Computed values

Calculations on cubic BeZn<sub>3</sub>S<sub>4</sub> (#215) (+0.8% [001] uniaxial strain) with PET-OMat-S (machine-learned potential) yield an atomic volume of 18.7 Å^3/atom.
With r²SCAN, we obtain for orthorhombic SnS<sub>2</sub> (#33) an ε(0) of 8.8. In the lab, SnS2 (P-3m1) shows a static permittivity of 6.2 (along c, infrared reflectivity).
Calculations on orthorhombic Ca<sub>2</sub>SnSe<sub>2</sub>S<sub>2</sub> (#55) with HISS yield an elastic Debye temperature θ<sub>D</sub> of 311.0 K.
With HSE, we obtain for orthorhombic Al<sub>3</sub>P<sub>2</sub>As (#44) ((100) plane strained biaxially by +1%) a theoretical band gap of 2.07 eV.
Calculations on trigonal TaNb<sub>4</sub>VC<sub>3</sub> (#156) with PET-OMat-S (machine-learned potential) (remark: without LO-TO splitting) yield a highest phonon wavenumber at q = 0 (without LO–TO splitting) of 631 cm-1.
Calculations on tetragonal Hf<sub>2</sub>RhNi (#123) with PET-OMat-S (machine-learned potential) yield a ΔH<sub>f</sub> of -0.63 eV atom⁻¹.
With r²SCAN, we obtain for Cs4H4TeSSe2 (Cm) a ΔH<sub>f</sub> of -0.82 eV atom⁻¹.
With MACE-MPA-0 (machine-learned potential), we obtain for monoclinic CuRuCo<sub>4</sub>Ni<sub>4</sub> (#10) a transverse elastic wave velocity in the polycrystal of 3.207 km s⁻¹ and an elastic Debye temperature θ<sub>D</sub> of 473.2 K.
Calculations on monoclinic Ti<sub>2</sub>SnPtSe<sub>8</sub> (#10) with HSE06+D3(BJ) yield a ΔH<sub>f</sub> of -0.78 eV atom⁻¹.
With HLE17, we obtain for In3GaSb4 (R3m) a density of states within about 0.2 eV of the Fermi energy of 0.040 states/eV per atom.
With HSE06+BSE, we obtain for rhombohedral CaCdSe<sub>2</sub> (#166) (same cell size and shape as CaMgSe<sub>2</sub>) an index of refraction n at a wavelength of 589 nm accounting for electron-hole attraction of 2.951.
With HSE, we obtain for cubic TaAl<sub>3</sub> (#221) an atomic volume of 15.7 Å^3/atom. Experimentally, TaAl3 (I4/mmm) has a volume of 15.75 Å³/atom (293 K, diffraction).
Calculations on rhombohedral In<sub>3</sub>AlN<sub>4</sub> (#160) with HISS yield a theoretical band gap of 1.93 eV.
With PET-OMat-S+D3(BJ) (machine-learned potential), we obtain for Al7As4Sb3 (R3m) a lowest zone-center optical phonon frequency (negative if imaginary) of 32.02 cm-1, a lattice thermal conductivity at 300 K, averaged over x, y and z of 21.43 W/m·K, a κ<sub>L</sub> perpendicular to c at 300 K of 24.99 W/m·K, a lattice thermal conductivity κ<sub>L</sub> along c at 300 K of 14.32 W/m·K and an average κ<sub>L</sub> at 300 K (isotopically pure) of 21.63 W/m·K.
With GGA-PBEsol, we obtain for hexagonal ZnSe (#194) a ΔH<sub>f</sub> of -0.39 eV atom⁻¹. In the lab, ZnSe (F-43m) shows a formation enthalpy of -159.1 kJ/mol (298 K).
Calculations on VIr5 (Cmmm) with LDA yield a density of states within about 0.2 eV of the Fermi energy of 0.667 states/eV per atom.
Calculations on orthorhombic Rh<sub>2</sub>Sn<sub>3</sub>Pb (#42) (at 6 GPa) with r²SCAN yield a unit cell dimension a of 5.680 Å, a lattice parameter b of 9.134 Å, a lattice parameter c of 8.972 Å, a mass density of 10.97 g/cm3, a mean nearest-neighbour (NN) spacing of 2.768 Å and a shortest bond length from Sn to its first coordination sphere of 2.752 Å.
Calculations on rhombohedral MgCd<sub>4</sub>S<sub>5</sub> (#160) with PBE0 yield an elastic stiffness coefficient c<sub>33</sub> of 97.82 GPa, an elastic stiffness coefficient c<sub>44</sub> of 16.63 GPa, a ν<sub>VRH</sub> of 0.355, a polycrystalline P-wave velocity of 4.492 km s⁻¹, a transverse elastic wave velocity in the polycrystal of 2.128 km s⁻¹ and an elastic Debye temperature θ<sub>D</sub> of 244.2 K.
Calculations on triclinic ZnCdSn<sub>2</sub>P<sub>3</sub>As (#1) with r2SCAN+rVV10 yield an atomic volume of 24.4 Å^3/atom.
Calculations on WNbZrSnS8 (P-1) with SevenNet-l3i5 (machine-learned potential) yield a bulk modulus B<sub>0</sub> of 36 GPa.
With GGA-PBEsol, we obtain for tetragonal MoGaO<sub>4</sub> (#109) a bulk modulus B<sub>0</sub> of 219 GPa.
Calculations on tetragonal CaPd<sub>2</sub>Ag<sub>4</sub> (#139) with WC yield a theoretical band gap of 0.00 eV.
Calculations on trigonal Sc<sub>3</sub>InO<sub>6</sub> (#164) with HSE yield a ΔH<sub>f</sub> of -3.12 eV atom⁻¹.
With r²SCAN, we obtain for monoclinic Ga<sub>2</sub>Se<sub>3</sub> an atomic volume of 25.2 Å^3/atom. Experiment gives it a volume of 24.56 Å³/atom (diffraction).